LaAg2HgSi (space group I4mm) by HISS → DOS near E_F (about ±0.2 eV) 0.328 states/eV per atom
Al4S4TeSe (space group Cm), -4.5% (100) biaxial strain, out-of-plane dimension fixed by r²SCAN+rVV10 → calculated band-gap energy 0.63 eV
LaNbS4 (space group P2/c) by DFT (PBEsol) → B_0 72 GPa
La3TaO7 (space group C2221) by DFT (r2SCAN) → lowest optical-branch frequency at the BZ center (negative for an imaginary mode) 21.31 cm^-1
orthorhombic perovskite LaGaO3, (001) biaxial strain, ε = -0.75% by HISS → calculated band-gap energy 6.40 eV; vs lab value: unstrained LaGaO3 (Pnma): band gap = 4.4 eV
MnGaGe (space group P4/nmm), shear strain of +2.25% between the [110] and [001] directions by PET-OMat-S (machine-learned potential) (remark: without LO-TO splitting) → highest phonon wavenumber at q = 0 (without LO–TO splitting) 261 cm^-1
Ag3Tl2BiO6 (space group C2/m) by DFT (PBEsol) → B_0 100 GPa
MoSi2-type Ti2Pd (space group I4/mmm) by DFT (PBEsol) → intrinsic resistivity at 300 K 14.9 μΩ·cm
AuInSe2 (space group R3m) by HLE17 → DOS near E_F (about ±0.2 eV) 0.166 states/eV per atom, average Fermi velocity 2.137 10⁵ m/s
PbGe8Si3 (space group P3m1), shear strain of +0.75% between the [1-100] and [11-20] directions by GFN1-xTB (tight binding) → ΔE vs. the undeformed cell 0.061 meV/atom, shearing stress 0.156 GPa
SnGe4Si (space group Imm2) by MS2 (remark: doubtful: it includes the strain energy of another functional's geometry) → formation energy 0.07 eV atom⁻¹
LiScNiSi (space group F-43m), (001) biaxial strain, ε = +2.4% by PET-OMat-S (machine-learned potential) → lowest optical-branch frequency at the BZ center (negative for an imaginary mode) 196.4 cm^-1